Simulation summary

At the r2SCAN level, B2S3 (Cc) shows a volume of 39.0 Å^3/atom. Experiment gives B2S3 (P21/c) a volume of 20.04 Å³/atom (diffraction).
According to r2SCAN, MgS (P63/m) has a volume of 24.5 Å^3/atom. Experiment gives MgS (Fm-3m) a volume of 17.61 Å³/atom (diffraction).
According to r2SCAN, ZnSi2O5 (P21) has a volume of 13.4 Å^3/atom.
According to r2SCAN, Nb3Fe8Zn (P3m1) has a volume of 13.4 Å^3/atom.
According to r2SCAN, SrCdInBi2 (R-3m) has a volume of 34.6 Å^3/atom.
According to r²SCAN+rVV10, Au5SbS4 (P-1) has a volume of 23.1 Å^3/atom.
According to r2SCAN, Mn3CoRu4 (P63/mmc) has a volume of 13.2 Å^3/atom.
According to r²SCAN+rVV10, InAlSe2S (Cc) has a volume of 25.1 Å^3/atom.
According to r²SCAN+rVV10, Mg3AgSb3 (Cm) has a volume of 25.1 Å^3/atom.
At the r²SCAN+rVV10 level, Hg2AsBr (I-42d) shows a volume of 31.7 Å^3/atom.
According to r²SCAN+rVV10, Sn2VO3(BO3) (P-1) has a volume of 12.1 Å^3/atom.
According to r2SCAN, MnPo (P4/nmm) has a volume of 32.6 Å^3/atom.